DFT (r2SCAN) predicts that YbCoIn$_5$ (#123) has a cell volume per atom of 21.9 Å3/atom. In the lab, YbCoIn5 (P4/mmm) shows a volume of 22.07 Å³/atom (diffraction).
rMS-RPBEl predicts that Ti$_3$PdPt$_2$Si$_3$ (#156) (remark: doubtful: the average over energy may be far from the value at the Fermi level itself, and can even change the other way) has an electronic density of states near the Fermi level (within about 0.2 eV) of 0.534 states/eV per atom.
SevenNet-l3i5+D3(BJ) (machine-learned potential) gives CO$_2$ (#62) (input geometry: Pna21, No. 33) (remark: doubtful: it relaxed to a cell whose proportions differ from the given one's by over 8%) a ΔE (vs. Pnma phase) of 0.04 meV atom⁻¹.
SevenNet-l3i5 (machine-learned potential) predicts that NdIrSb (I41md) has an enthalpy of formation of -0.78 eV per atom.
SevenNet-0 (machine-learned potential) predicts that HfZrW$_2$C$_2$N$_2$ (#12) (remark: without LO-TO splitting) has a maximum zone-center phonon frequency (no LO-TO splitting) of 590 1/cm.
DFT (PBEsol) predicts that Ta$_2$AsP (#44) (Imm2-type order, 33% pairs of dissimilar atoms) has a calculated energy gap of 0.00 eV.
DFT (r2SCAN) gives LiNbO3-type ZnSnO$_3$ (under uniaxial strain of +3.6% in the [1$\bar{1}$00] direction, other dimensions fixed) a conduction-band effective mass of 0.20 m0.
DFT-LDA gives PN2Br5 (P1) (remark: doubtful) a direction-averaged hole mass m$_h$ (harmonic mean) of 1.976 m0.
rVV10 predicts that Sc2SeTe2 (R-3m) has a cell volume per atom of 28.0 Å3/atom.
DFT (PBEsol) predicts that SrMg5Ge2O (Cm) (on the lattice of SrMg5Sn2O) has an electronic density of states near the Fermi level (within about 0.2 eV) of 0.325 states/eV per atom.
DFT (r2SCAN) predicts that VAg$_8$ (#139) (collinear AFM, moments changing sign from one (110) plane to the next) (remark: doubtful: it includes the strain energy of another functional's geometry) has an energy relative to the solution obtained from ferromagnetic initial spins of 62.92 meV per V atom.
TPSS gives Pt3Ag2Cu2 (I4mm) (remark: doubtful: it includes the strain energy of another functional's geometry) an enthalpy of formation of -0.03 eV per atom.